We ran r2SCAN on Pt2 Te1 (P6_3/mmc, hexagonal) and found that its a-axis plasma energy is 5.7 eV and its plasma frequency ωp along c is 7.3 eV.
When In1 Li2 Pt1 (F-43m, cubic) is calculated with PBEsol with spin–orbit coupling, the Drude plasma frequency is 6.9 eV, the Fermi velocity vF (rms) is 0.88 ×10⁶ m/s, the Fermi-level density of states g(EF) summed over spin is 0.36 per eV per atom, the Eliashberg coupling constant λ is 0.39, the λtr is 0.39 and the median phonon energy weighted by α_tr²F(ω)/ω is 7.6 meV.
When SrPtAs (P63/mmc) is calculated with r2SCAN, the Drude plasma frequency is 4.8 eV, the Fermi velocity vF (rms) is 0.57 ×10⁶ m/s, the Allen–Dynes logarithmically averaged phonon energy is 9.6 meV, the coupling-weighted RMS phonon energy is 11 meV, the EPC constant λ × second moment of the phonon energy ⟨ω²⟩ is 100 meV² and the energy below which phonons contribute 50% of the EPC constant λ is 8.9 meV.
When B4 C3 Ni4 Y3 (I4/mmm, tetragonal) is calculated with r2SCAN, the Drude plasma frequency is 3.2 eV, the Fermi velocity vF (rms) is 0.37 ×10⁶ m/s, the Allen–Dynes logarithmically averaged phonon energy is 31 meV, the coupling-weighted RMS phonon energy is 44 meV, the EPC constant λ × second moment of the phonon energy ⟨ω²⟩ is 630 meV² and the energy below which phonons contribute 50% of the EPC constant λ is 26 meV.
We ran PBEsol with spin–orbit coupling on Ga3 Pt2 Ru1 Sc3 (P-62m, hexagonal) and found that its Drude plasma frequency is 2.7 eV, its Fermi velocity vF (rms) is 0.27 ×10⁶ m/s, its Allen–Dynes logarithmically averaged phonon energy is 14 meV, its coupling-weighted RMS phonon energy is 18 meV, its EPC constant λ × second moment of the phonon energy ⟨ω²⟩ is 160 meV² and its energy below which phonons contribute 50% of the EPC constant λ is 14 meV.
We ran PBEsol on Al2 Ga2 Mn3 (C2/m, monoclinic) and found that its spin-resolved plasma frequency ωp (each spin) is 1.8 eV, its single-spin density of states at the Fermi energy is 0.22 per eV per atom, its λep in each spin channel is 0.31 and its transport e-ph coupling strength for each spin direction is 0.33.
When HfGeS (P4/nmm) is calculated with r2SCAN, the Drude plasma frequency is 3.1 eV, the Fermi velocity vF (rms) is 0.69 ×10⁶ m/s, the Allen–Dynes logarithmically averaged phonon energy is 20 meV, the coupling-weighted RMS phonon energy is 23 meV, the EPC constant λ × second moment of the phonon energy ⟨ω²⟩ is 88 meV² and the energy below which phonons contribute 50% of the EPC constant λ is 19 meV.
We ran r2SCAN on Cu1 Ni1 Sb2 (P-3m1, trigonal) and found that its a-axis plasma energy is 6.7 eV and its plasma frequency ωp along c is 5.2 eV.
When Ba1 Ge2 Ir1 Ru1 (I-4m2, tetragonal) is calculated with r2SCAN, the a-axis plasma energy is 3.0 eV and the plasma frequency ωp along c is 4.4 eV.
When Ca3Ir4Si4 (I-43m) is calculated with PBEsol with spin–orbit coupling, the Drude plasma frequency is 2.0 eV, the Fermi velocity vF (rms) is 0.20 ×10⁶ m/s, the Fermi-level density of states g(EF) summed over spin is 0.66 per eV per atom, the Eliashberg coupling constant λ is 0.58, the λtr is 0.64 and the median phonon energy weighted by α_tr²F(ω)/ω is 17 meV.
When B2 Co1 W2 (Immm, orthorhombic) is calculated with r2SCAN, the a-axis plasma energy is 4.4 eV, the ωp (E ∥ b) is 5.2 eV and the plasma frequency ωp along c is 3.8 eV.
When LaAgSb2 (P4/nmm) is calculated with PBEsol with spin–orbit coupling, the Drude plasma frequency is 4.0 eV, the Fermi velocity vF (rms) is 0.68 ×10⁶ m/s, the Fermi-level density of states g(EF) summed over spin is 0.34 per eV per atom, the λtr is 0.47, the median phonon energy weighted by α_tr²F(ω)/ω is 12 meV and the median phonon energy weighted by contribution to the resistivity at 77 K is 11 meV. In the lab, LaAgSb2 (P4/nmm) shows a plasma energy of 5.01 eV (single crystal, in the basal plane, 295 K, reflectivity).
When Ga12 Pd1 Y4 (Im-3m, cubic) is calculated with r2SCAN, the Drude plasma frequency is 3.6 eV, the Fermi velocity vF (rms) is 0.65 ×10⁶ m/s, the Fermi-level density of states g(EF) summed over spin is 0.22 per eV per atom, the Eliashberg coupling constant λ is 0.31, the λtr is 0.30 and the median phonon energy weighted by α_tr²F(ω)/ω is 16 meV.
When Sc3 Si5 (P-62m, hexagonal) is calculated with r2SCAN, the Drude plasma frequency is 3.5 eV, the Fermi velocity vF (rms) is 0.42 ×10⁶ m/s, the Allen–Dynes logarithmically averaged phonon energy is 24 meV, the coupling-weighted RMS phonon energy is 28 meV, the EPC constant λ × second moment of the phonon energy ⟨ω²⟩ is 400 meV² and the energy below which phonons contribute 50% of the EPC constant λ is 23 meV.
When D022 TaAl3 is calculated with r2SCAN, the Drude plasma frequency is 1.9 eV, the Fermi velocity vF (rms) is 0.31 ×10⁶ m/s, the Allen–Dynes logarithmically averaged phonon energy is 29 meV, the coupling-weighted RMS phonon energy is 34 meV, the EPC constant λ × second moment of the phonon energy ⟨ω²⟩ is 150 meV² and the energy below which phonons contribute 50% of the EPC constant λ is 36 meV.
We ran PBEsol with spin–orbit coupling on alpha-PdBi2 (C2/m) and found that its Drude plasma frequency is 3.7 eV, its Fermi velocity vF (rms) is 0.61 ×10⁶ m/s, its Fermi-level density of states g(EF) summed over spin is 0.36 per eV per atom, its Eliashberg coupling constant λ is 0.51, its λtr is 0.51 and its median phonon energy weighted by α_tr²F(ω)/ω is 7.6 meV. In the lab, it shows an electron–phonon coupling constant of 0.54 (alpha, monoclinic centrosymmetric, single crystal, by McMillan's formula, heat capacity with McMillan analysis).
When La2 Pd9 Zr1 (P4/mmm, tetragonal) is calculated with r2SCAN, the a-axis plasma energy is 3.9 eV and the plasma frequency ωp along c is 4.0 eV.
We ran r2SCAN on selenospinel CuRh2Se4 and found that its Drude plasma frequency is 2.0 eV, its Fermi velocity vF (rms) is 0.18 ×10⁶ m/s, its Allen–Dynes logarithmically averaged phonon energy is 13 meV, its coupling-weighted RMS phonon energy is 17 meV, its EPC constant λ × second moment of the phonon energy ⟨ω²⟩ is 240 meV² and its energy below which phonons contribute 50% of the EPC constant λ is 12 meV.
We ran r2SCAN on La2 O3 Y1 (P-3m1, trigonal) and found that its Drude plasma frequency is 4.7 eV, its Fermi velocity vF (rms) is 0.53 ×10⁶ m/s, its Allen–Dynes logarithmically averaged phonon energy is 18 meV, its coupling-weighted RMS phonon energy is 24 meV, its EPC constant λ × second moment of the phonon energy ⟨ω²⟩ is 520 meV² and its energy below which phonons contribute 50% of the EPC constant λ is 15 meV.
We ran r2SCAN on Heusler ScCu2Ga and found that its Drude plasma frequency is 5.1 eV, its Fermi velocity vF (rms) is 0.66 ×10⁶ m/s, its Allen–Dynes logarithmically averaged phonon energy is 12 meV, its coupling-weighted RMS phonon energy is 17 meV, its EPC constant λ × second moment of the phonon energy ⟨ω²⟩ is 98 meV² and its energy below which phonons contribute 50% of the EPC constant λ is 11 meV.
We ran r2SCAN on B2 C1 La1 Rh2 (I4/mmm, tetragonal) and found that its Drude plasma frequency is 4.5 eV, its Fermi velocity vF (rms) is 0.56 ×10⁶ m/s, its Allen–Dynes logarithmically averaged phonon energy is 22 meV, its coupling-weighted RMS phonon energy is 45 meV, its EPC constant λ × second moment of the phonon energy ⟨ω²⟩ is 610 meV² and its energy below which phonons contribute 50% of the EPC constant λ is 17 meV.
When TiP-type HfAs (P6_3/mmc, hexagonal) is calculated with PBEsol with spin–orbit coupling, the Drude plasma frequency is 2.5 eV, the Fermi velocity vF (rms) is 0.44 ×10⁶ m/s, the Fermi-level density of states g(EF) summed over spin is 0.25 per eV per atom, the Eliashberg coupling constant λ is 0.19, the λtr is 0.22 and the median phonon energy weighted by α_tr²F(ω)/ω is 13 meV.
We ran r2SCAN on AlB2-type ScB2 and found that its Drude plasma frequency is 5.6 eV, its Fermi velocity vF (rms) is 0.65 ×10⁶ m/s, its Fermi-level density of states g(EF) summed over spin is 0.28 per eV per atom, its Eliashberg coupling constant λ is 0.32, its λtr is 0.36 and its median phonon energy weighted by α_tr²F(ω)/ω is 58 meV.
We ran r2SCAN on NbP (P-6m2) and found that its Drude plasma frequency is 2.2 eV, its Fermi velocity vF (rms) is 0.40 ×10⁶ m/s, its Allen–Dynes logarithmically averaged phonon energy is 24 meV, its coupling-weighted RMS phonon energy is 32 meV, its EPC constant λ × second moment of the phonon energy ⟨ω²⟩ is 95 meV² and its energy below which phonons contribute 50% of the EPC constant λ is 27 meV.
We ran r2SCAN on Al2 Dy3 Ni6 (Im-3m, cubic) and found that its Drude plasma frequency is 2.2 eV, its Fermi velocity vF (rms) is 0.23 ×10⁶ m/s, its Allen–Dynes logarithmically averaged phonon energy is 17 meV, its coupling-weighted RMS phonon energy is 21 meV, its EPC constant λ × second moment of the phonon energy ⟨ω²⟩ is 140 meV² and its energy below which phonons contribute 50% of the EPC constant λ is 18 meV.
We ran r2SCAN on N1 Zr2 (I4_1/amd, tetragonal) and found that its Drude plasma frequency is 3.3 eV, its Fermi velocity vF (rms) is 0.38 ×10⁶ m/s, its Allen–Dynes logarithmically averaged phonon energy is 22 meV, its coupling-weighted RMS phonon energy is 32 meV, its EPC constant λ × second moment of the phonon energy ⟨ω²⟩ is 490 meV² and its energy below which phonons contribute 50% of the EPC constant λ is 20 meV.
When beta-brass (CuZn) (Pm-3m, cubic) is calculated with r2SCAN, the Drude plasma frequency is 9.9 eV, the Fermi velocity vF (rms) is 1.40 ×10⁶ m/s, the Fermi-level density of states g(EF) summed over spin is 0.23 per eV per atom, the Eliashberg coupling constant λ is 0.30, the λtr is 0.33 and the median phonon energy weighted by α_tr²F(ω)/ω is 12 meV.
We ran PBEsol with spin–orbit coupling on Sc2AsTe (P63/mmc) and found that its Drude plasma frequency is 3.3 eV, its Fermi velocity vF (rms) is 0.42 ×10⁶ m/s, its Fermi-level density of states g(EF) summed over spin is 0.52 per eV per atom, its Eliashberg coupling constant λ is 0.21, its λtr is 0.24 and its median phonon energy weighted by α_tr²F(ω)/ω is 24 meV.
We ran r2SCAN on Al4 Ca2 Co1 Ge2 (I4/mmm, tetragonal) and found that its Drude plasma frequency is 3.0 eV, its Fermi velocity vF (rms) is 0.52 ×10⁶ m/s, its Fermi-level density of states g(EF) summed over spin is 0.24 per eV per atom, its Eliashberg coupling constant λ is 0.26, its λtr is 0.28 and its median phonon energy weighted by α_tr²F(ω)/ω is 26 meV.
When Pr1 Pt1 Sn1 (Pnma, orthorhombic) is calculated with r2SCAN, the a-axis plasma energy is 2.8 eV, the ωp (E ∥ b) is 4.3 eV and the plasma frequency ωp along c is 3.0 eV.
When YAgSb2 (P4/nmm) is calculated with r2SCAN, the a-axis plasma energy is 5.5 eV and the plasma frequency ωp along c is 2.0 eV.
When orthorhombic BaNi2P4 is calculated with r2SCAN, the Drude plasma frequency is 3.5 eV, the Fermi velocity vF (rms) is 0.55 ×10⁶ m/s, the Fermi-level density of states g(EF) summed over spin is 0.27 per eV per atom, the Eliashberg coupling constant λ is 0.28, the λtr is 0.27 and the median phonon energy weighted by α_tr²F(ω)/ω is 28 meV.